Simulation summary

* α-GaCuO2: r2SCAN+D3(BJ) calculated direct band gap 2.145 eV; vs experiment: GaCuO2 (Pna21): band gap = 1.47 eV (powder, diffuse reflectance absorption edge)
* cubic MgO2, under uniaxial strain of -1.5% in the [001] direction: HSE06 calculated direct band gap 6.682 eV, E_strained − E_unstrained 1.560 meV per atom, uniaxial stress (+ tensile, − compressive) -3.565 GPa; vs experiment: MgO2 (Pa-3): optical gap = 4.41 eV (nanostructure, UV-Vis absorption)
* InSbCl6 (P312): mBJ calculated direct band gap 3.824 eV
* SnZrTiS6 (Cm), +0.8% (001) biaxial strain: DD-RSH-CAM calculated direct band gap 1.807 eV
* As2Se3 (P-3m1), +0.8% (0001) biaxial strain: HSE06+D3 calculated direct band gap 1.005 eV, E_strained − E_unstrained 1.179 meV per atom, avg. in-plane stress (+ = tension) 1.050 GPa; vs experiment: unstrained As2Se3 (phase not stated): smallest direct gap = 2.2 eV (single crystal, optical absorption and photoconduction)
* PbGaIO6 (P312): r²SCAN calculated direct band gap 2.689 eV
* ZnP2 (Pna21): r²SCAN calculated direct band gap 2.017 eV; vs experiment: ZnP2 (P43212): smallest direct gap = 2.46 eV (at an unstated temperature)
* BeNaAs (P-6m2): HSE06 calculated direct band gap 1.973 eV
* ordered CdSe0.2Te0.8 (R3m): HSE06 calculated direct band gap 1.230 eV; vs experiment: CdSe0.2Te0.8 (alloy, F-43m): band gap = 1.43 eV (photoluminescence)
* stannite-type ZnCu2GeSe4, under uniaxial strain of -1.2% in the [100] direction: HSE06 calculated direct band gap 0.868 eV, E_strained − E_unstrained 0.500 meV per atom, uniaxial stress (+ tensile, − compressive) -0.608 GPa; vs experiment: unstrained ZnCu2GeSe4 (I-4): band gap = 1.38 eV (powder, diffuse reflectance)
* AlVO4 (P2/c): HSE06 calculated direct band gap 2.858 eV
* Sn2MgBeP4 (I-42m), fixed BeMgSn2As4 cell: HSE06 calculated direct band gap 1.180 eV
* In3BP4 (P-4m2), on the lattice of Ga3BP4: HSE06 calculated direct band gap 0.502 eV
* Zn3Hg3Mg2S8 (P3m1): B1WC calculated direct band gap 1.396 eV
* NaSnP (P3m1): HSE06 calculated direct band gap 1.861 eV
* RbC2N2Br (C2/m): M08-HX calculated direct band gap 8.795 eV
* YK2O6Br (Fm-3m): HSE06 calculated direct band gap 2.458 eV
* ordered Si0.5Ge0.5 (P6_3mc): evGW0@r2SCAN calculated direct band gap 1.522 eV
* HgAg2Cl2Br2 (C2), strained +1.12% in shear between [001] and [010]: mTASK calculated direct band gap 2.430 eV
* GaInS2Se (Cmc2_1): r2SCAN+rVV10 calculated direct band gap 2.072 eV
* Rb2SnCl6 (P-3m1): CAM-B3LYP calculated direct band gap 6.760 eV; vs experiment: Rb2SnCl6 (Fm-3m): optical gap = 4.42 eV (powder, diffuse reflectance)
* CH5NO2 (Pc), at 3 GPa: rVV10 calculated direct band gap 4.047 eV
* beta-Ge3N4 (P63/m), -3% biaxial strain in the (10-10) plane, other dimensions held: HSE06 calculated direct band gap 4.303 eV
* antiperovskite Mg3NAs, at 2.5 GPa: HSE06 calculated direct band gap 2.315 eV
* Al2In2N3As (C2), fixed In2Al2N3P cell: GW (G0W0 from HSE06) calculated direct band gap 1.176 eV
* GaAlCa2Sb2O10 (C2): HSE06 calculated direct band gap 4.649 eV
* CO2 (R-3c), at 3 GPa: r2SCAN+rVV10 calculated direct band gap 7.621 eV
* AlInZnO4 (Imma): SCAN0 calculated direct band gap 4.923 eV
* K2SrMgBi2 (P-4m2): AM05 calculated direct band gap 0.581 eV
* ZnCdMg2O4 (P-4m2), at 6 GPa: revTPSS calculated direct band gap 1.399 eV
* LiCa4B3N6 (Im-3m): optB88-vdW calculated direct band gap 3.045 eV
* InAlP2 (P-4m2), +3% biaxial strain in the (001) plane: GW (G0W0 from r2SCAN) calculated direct band gap 2.496 eV; vs experiment: In0.5Al0.5P (zincblende random alloy, F-43m): smallest direct gap = 2.6 eV (film, low-temperature optical absorption)